formula, symmetry, system, measured, theory, remark, result
Rh6B2Sn5, P-62m, "C substituting for B (site 1 of 2), 1 in 4", -, GGA-PBEsol, -, "lattice parameter a 6.589 Å; lattice constant c 5.529 Å; ⟨dNN⟩ (dopant site, 6-fold coordination) 2.111 Å; ΔV_atom/V_atom -0.066 %"
Ge₂N₂O, Cmc2₁, "(0 1 0) surface plane, thickness t = 11.7 Å", -, HSE06@PBE, -, computed bandgap 2.88 eV
lithium titanium oxide (LiTi₂O₄), Imm2, "molybdenum-for-titanium substitution (site 2 of 2), substitution level 1/10", -, r²SCAN, -, mean density of states in a window of roughly ±0.4 eV centred on EF 0.158 states/eV per atom; spin polarization ratio near the Fermi energy -20.81 %; net μ_spin per cell 1.109 μB; maximum local spin moment 0.911 μB
thortveitite-type Mn₂O₇V₂, -, "(0 1 0) surface plane, thickness t = 8.5 Å", -, MACE-MPA-0 (machine-learned potential), -, E_surf 0.71 J/m^2
Zn-Al compound ZnAl, R3̄m, "(112̄0) surface plane, thickness t = 4.3 Å", -, PBE+D3, "doubtful: the k-mesh, or the interpolation on it, may be too coarse", mean density of states in a window of roughly ±0.2 eV centred on EF 0.425 states/eV per atom
titanium oxide (TiO₂), P3₂21, -, "TiO2 (rutile, P42/mnm): density 4.3 g/cm³ (specific gravity)", GGA-PBEsol, -, lattice parameter a 5.714 Å; lattice constant c 6.279 Å; mass per unit volume 2.241 g/cm³; mean nearest-neighbour distance 1.810 Å; average distance from Ti to its 4 nearest neighbors 1.810 Å
TaNbWP3, P3m1, "V substituting for Ta, 1 in 4", -, GGA-PBEsol, doubtful: it includes the strain energy of another functional's geometry, energy of substitution 0.32 eV
magnesium germanide (Mg₅Ge), R32, -, -, GGA-PBE, -, volume 21.5 A^3/atom
alpha-SnO, P4/nmm, "sheet, 3 layers", "SnO (P4/nmm): electron affinity 3.8 eV (printed film about 4 nm thick, UPS)", rev-vdW-DF2, -, EA 3.83 eV
ordered W₀.₂₅Mo₀.₇₅Se₂, P6̄m2, "neutral molybdenum vacancy (site 1 of 2), 36-atom supercell", -, r2SCAN+D3(BJ), "doubtful: the moment doesn't fit the electron count, so bands are partly filled on this k-mesh", net μ_spin per cell 0.678 μB; maximum local spin moment 0.084 μB
molybdenum nitride (MoN), P6₃/mmc, -, MoN (P63mc): volume 10.01 Å³/atom (diffraction), GGA-PBE, -, volume 10.1 A^3/atom
nickel palladium platinum silicide (Ni₃PdPt₂Si₃), Amm2, -, -, GGA-PBE, -, volume 13.3 A^3/atom
Al2TaVO8, I-4, -, -, PET-OMAD-S+D3(BJ) (machine-learned potential), -, largest normal-mode wavenumber at the simulation cell's Brillouin-zone center 830.7 cm⁻¹
trigonal Cs3Sb2Br9, P-3m1, "Pb substituting for Sb, 1 in 4", -, PBE+D3(BJ), doubtful: it includes the strain energy of another functional's geometry, energy of substitution 0.13 eV
ordered PbS₀.₅Se₀.₅, R3̄m, "(112̄0) surface plane, thickness t = 6.4 Å", -, r²SCAN, doubtful: it includes the strain energy of another functional's geometry, E_surf 0.62 J/m^2
MnCoP, P-62m, -, -, GGA-PBE, -, heat of formation -0.63 eV per atom